Compound  Symmetry  Method  Atomic volume [Å³ per atom]  observed
orthorhombic KZrF5  Immm  SevenNet-0 (machine-learned potential)  21.3  KZrF5 (P-1): volume 13.64 Å³/atom (293 K, diffraction)